First-principles data

Ge2Hf2PdPt (Cm); PET-OMat-S (machine-learned potential); atomic volume: 19.5 Å^3/atom
Hf5Se7Te (Cm); r²SCAN; atomic volume: 23.8 Å^3/atom
Nb3Mo2CrN6 (C2/m); PET-OMat-S (machine-learned potential) (remark: not the ground state); atomic volume: 10.4 Å^3/atom
SrCaPd2Ga4Si2 (C2); GGA-PBEsol; atomic volume: 18.4 Å^3/atom
CuGe2La2Ni (P-6m2); r²SCAN; atomic volume: 21.7 Å^3/atom
Bi2SSeCl2 (Cm); r2SCAN+D3(BJ); atomic volume: 28.8 Å^3/atom
disodium peroxide (P63/mmc); MACE-MPA-0 (machine-learned potential); atomic volume: 13.3 Å^3/atom; vs experiment: NaO (P-62m): volume = 12.40 Å³/atom (diffraction)
ordered Cs0.5Rb0.5CaAs (P4mm); PET-OMAD-S (machine-learned potential); atomic volume: 34.9 Å^3/atom
Al2Au7Mg (I4/mmm); PET-MAD-S 1.6 (machine-learned potential); atomic volume: 18.2 Å^3/atom
BrCdI5InRb (P1); HSE06; atomic volume: 44.9 Å^3/atom
Cu2SbTe3 (Cc); GGA-PBEsol; atomic volume: 27.4 Å^3/atom
BiPu2Sb (P4/mmm); BEEF-vdW; atomic volume: 33.1 Å^3/atom